Benchmark for hexagonal antiperovskite Cs3AuO

Volume: calculated: GGA-PBE 40.88 Å³/atom | measured: 37.49 Å³/atom (diffraction)